With r2SCAN+rVV10, we obtain for SnV2O6 [P42/mnm] a mean atomic volume of 10.5 A^3/atom.
With r2SCANh, we obtain for Ca7AgPd8Te8O48 [P-1] a mean atomic volume of 12.7 A^3/atom.
With r2SCAN+rVV10, we obtain for As2Te2S [P21/c] a mean atomic volume of 28.3 A^3/atom.
With DFT (r2SCAN), we obtain for Ga11Si36C36SbN12 [Cm] a mean atomic volume of 10.6 A^3/atom.
With DFT (r2SCAN), we obtain for Y5Ir2O12 [C2/m] a mean atomic volume of 13.2 A^3/atom.
Calculations on chalcopyrite CdSnSb2 with r2SCAN+rVV10 yield a mean atomic volume of 34.5 A^3/atom.
With DFT (r2SCAN), we obtain for Pr2Ti3O8I2 [Pbcn] a mean atomic volume of 17.2 A^3/atom.
Calculations on Li2NdZn4 [I4/mmm] with r2SCAN+rVV10 yield a mean atomic volume of 17.1 A^3/atom.
With DFT (r2SCAN), we obtain for CaMg2F6 [C2/m] a mean atomic volume of 13.1 A^3/atom.
With DFT (r2SCAN), we obtain for CaPt2Al2 [I4/mmm] a mean atomic volume of 18.7 A^3/atom.
With DFT (r2SCAN), we obtain for YSc15In32O72 [P3] a mean atomic volume of 12.5 A^3/atom.
Calculations on Gd7BiNi8O16 [C2/m] with hybrid DFT (HSE06) yield a mean atomic volume of 16.2 A^3/atom.
With r2SCAN+rVV10, we obtain for VHSe2 [P63/mmc] a mean atomic volume of 15.1 A^3/atom.
With r2SCAN+rVV10, we obtain for La3BiSe6 [Pnnm] a mean atomic volume of 28.0 A^3/atom.
Calculations on CaCdO2 [P4/mmm] with r2SCAN+rVV10 yield a mean atomic volume of 13.2 A^3/atom.
Calculations on GdCuSb2 [P4/nmm] with r2SCAN+rVV10 yield a mean atomic volume of 22.8 A^3/atom.
Calculations on L12 ScIr3 [Pm-3m] with DFT (r2SCAN) yield a mean atomic volume of 15.0 A^3/atom.
With r2SCANh, we obtain for Sn3GeO5 [Cc] (no spin) a mean atomic volume of 16.8 A^3/atom.
Calculations on B1 ZrN (treated as non-magnetic) with DFT (r2SCAN) yield a mean atomic volume of 12.1 A^3/atom. When ZrN (Fm-3m) is measured, the volume is 11.99 Å³/atom (diffraction).
With r2SCANh, we obtain for Zn16Ti7SnO32 [C2] a mean atomic volume of 10.8 A^3/atom.
With r2SCAN+U, we obtain for LiLa2FeO6 [R-3] a mean atomic volume of 11.3 A^3/atom.
With DFT (r2SCAN), we obtain for LiCo2Ga [Fm-3m] (treated as non-magnetic) a mean atomic volume of 10.9 A^3/atom.
Calculations on Mg3GaN [Pm-3m] with DFT (r2SCAN) yield a mean atomic volume of 15.4 A^3/atom.
Calculations on B2 RhGa with revTPSS yield a mean atomic volume of 13.4 A^3/atom. As measured, RhGa (Pm-3m) has a volume of 13.55 Å³/atom (diffraction).
With hybrid DFT (HSE06), we obtain for CaBiTaO5 [Pbca] a mean atomic volume of 14.4 A^3/atom.
With DFT (r2SCAN), we obtain for ZrVSi [P4/nmm] (treated as non-magnetic) a mean atomic volume of 16.3 A^3/atom. Experiment gives ZrVSi (P4/nmm) a volume of 16.41 Å³/atom (diffraction).
With r2SCAN+rVV10, we obtain for CaBe2Ge2-type SrPd2Sb2 a mean atomic volume of 23.1 A^3/atom.
Calculations on NaCo3O6 [C2] with r2SCAN+U yield a mean atomic volume of 11.4 A^3/atom.
With r2SCAN+rVV10, we obtain for BiI3-type VBr3 a mean atomic volume of 27.3 A^3/atom.
Calculations on Y6Bi17VO36 [P1] with DFT (r2SCAN) yield a mean atomic volume of 17.0 A^3/atom.
Calculations on Au2CdSn [Pm] with DFT (r2SCAN) yield a mean atomic volume of 21.0 A^3/atom.
With DFT (r2SCAN), we obtain for CaY15Pt16P16 [Fmm2] a mean atomic volume of 19.1 A^3/atom.